First-principles data

When BrLiMnN (P-6m2, No. 187) (at 4 GPa) is calculated with vdW-DF-cx, the magnetic moment per atom is 0.61 μB per atom.
We ran PBEsol on MgZn3O4 (Pmm2) (-0.8% uniaxial strain along [100]) (remark: doubtful) and found that its harmonic average of the effective mass of holes over crystal directions is 0.598 m_0.
We ran PBE on cubic BaO3Zr (+1.5% biaxial strain in the (001) plane) and found that its volume is 15.5 Å³ per atom. In experiments on unstrained BaO3Zr (Pm-3m), the volume is 14.73 Å³/atom (diffraction).
When GeN3O2Y3 (Fmm2, No. 42) (on the lattice of La3GeN3O2) is calculated with revTPSS (remark: doubtful: a control may not isolate what it is meant to, or may not be quite as described), the harmonic average of the effective mass of holes over crystal directions is 1.625 m_0.